First-principles data

Formula  Symmetry  Functional  Remark  Formation enthalpy [eV atom⁻¹]  expt.
Mg6CaBa2Sb6  P-31m  GGA-PBEsol  -  -0.75  -
BaAl2O4  C2  DFT-LDA  doubtful  -3.41  BaAl2O4 (P63): formation enthalpy = -2324 kJ/mol (298 K, Kubaschewski's thermochemical tables)